PBEsol gives Sr4Li4CuAg3O8 (space group Pm) (remark: doubtful: the cell and its end members may not have kept one structure) an enthalpy of mixing ΔH_mix from the P-4m2 end members SrLiCuO2 and SrLiAgO2 of -6.135 meV atom⁻¹.

HSE06 gives a neutral Ni vacancy in MgHfNi4 (space group F-43m) (24-atom cell) a D(E) averaged from about 0.4 eV below to about 0.4 eV above E_F of 0.454 states/eV per atom.

BEEF-vdW predicts that the (11-20) surface of CoNi (space group P-6m2) (7.4 Å film) has a surface energy of 2.44 J/m².

PBEsol gives O substituting for N (site 2 of 2) in Al3NPAs (space group P1) (1 in 4) a theoretical widest DOS gap near the Fermi level E_F of 0.290 eV and a theoretical energy gap between occupied and unoccupied states of 0.000 eV.

r²SCAN gives Pt substituting for Ga (3-fold site) in FeGa3 (space group P42/mnm) (4.17% Pt) (remark: doubtful) a net spin magnetisation per cell of 5 Bohr magnetons and a maximum local spin moment of 1.789 Bohr magnetons.

MACE-MPA-0 (machine-learned potential) gives Zr4C2TeSe (space group P-6m2) (remark: without LO-TO splitting) a top zone-centre optical mode of 440 cm^-1.

r2SCAN+SOC gives the (110) surface of Ta5W (space group P4/mmm) (9.2 Å film) (remark: doubtful: it includes the strain energy of another functional's geometry) a surface energy of 2.69 J/m².

HSE06 predicts that Li4Sr3Ge2N6 (space group C2/m) has a theoretical widest DOS gap near the Fermi level E_F of 3.393 eV and a theoretical energy gap between occupied and unoccupied states of 3.393 eV.

r²SCAN gives CoPt3 (space group R-3m) a net spin moment of 0.77 μB/atom. Measurements on Co0.25Pt0.75 (Pm-3m) find a saturation moment per atom of 0.61 μB.

PBEsol gives a film, in (001) orientation, of Ti5WRu6 (~13 Å slab cut parallel to {110} of the cubic parent structure, with Al occupying the outermost Ru sites) a vacuum work function of 4.54 eV.

HSE06 gives a (010) slab of MgPd3P (space group P21/m) (7.8 Å thick film) (remark: doubtful: it includes the strain energy of another functional's geometry) a surface energy of 1.07 J/m².

HSE06 predicts that a (10-10) slab of Ba2Pd6CuP (space group R-3m) (7.8 Å thick film) has a vacuum work function of 3.54 eV.

r²SCAN predicts that a (100) slab of La5PSe4 (space group I4/mmm) (8.5 Å thick film) has a theoretical E_g of 0.00 eV.

HSE06 predicts that Zn on the Mo site in tetragonal strontium molybdate (site fraction 1/8) (remark: doubtful) has a theoretical widest DOS gap near the Fermi level E_F of 3.089 eV.

rVV10 predicts that a neutral Al vacancy (site 3 of 4) in Al4PAs3 (space group Pm) (32-atom simulation cell, with respect to the elemental phases) (remark: doubtful: it includes the strain energy of another functional's geometry) has a formation enthalpy of 4.07 eV.

TASK predicts that a (110) slab of aluminum vanadate (space group Cmcm) (9.1 Å thick film) has a CBM depth below vacuum of 6.21 eV.

r2SCAN+SOC predicts that a (10-10) slab of Zr3IrGa5 (space group P-62m) (23.0 Å thick film) has a vacuum work function of 3.60 eV.

r2SCAN+SOC gives a (110) slab of Ba2SrMg (space group P4mm) (9.0 Å thick film) (remark: doubtful: it includes the strain energy of another functional's geometry) a surface energy of 0.37 J/m².

BLYP predicts that a (100) slab of Co3Si (space group I4/mmm) (7.1 Å thick film) has a D(E) averaged from about 0.2 eV below to about 0.2 eV above E_F of 1.367 states/eV per atom, a spin polarisation in the vicinity of the Fermi level of -61.90 % and a maximum local spin moment of 1.690 Bohr magnetons.

r²SCAN gives Ag substituting for Ru (14-fold site) in NbRu2RhAl2 (space group P4mm) (1 in 8) a D(E) averaged from about 0.4 eV below to about 0.4 eV above E_F of 0.526 states/eV per atom.

PBEsol gives L12 FePt3 (space group Pm-3m) a cell parameter a of 3.856 Å, a calculated density of 18.56 g/cm^3, a mean nearest-neighbour (NN) spacing of 2.727 Å and an average nearest-neighbor distance around Pt (CN = 12) of 2.727 Å. Experiment gives FePt3 (Pm-3m) a = 3.9 Å (cP4) and a density of 18.41 g/cm³ (isoferroplatinum, calculated from X-ray cell).

r²SCAN gives As substituting for P (site 2 of 3) in CuSi2P3 (space group Cc) (1 in 18) a cell parameter a of 6.398 Å, a b of 11.13 Å, a unit-cell edge length c of 6.404 Å, an avg. dopant–NN distance (4 neighbors) of 2.368 Å and a change in average atomic volume of 0.755 %.

LDA predicts that a (110) slab of Ba2Ir3O8 (space group C2/m) (5.6 Å thick film) has a vacuum work function of 3.24 eV.

r2SCAN+D4 gives Cl on the F site in Cs3SO4F (space group P-43m) (site fraction 1/4) a substitution energy E_sub of 1.97 eV.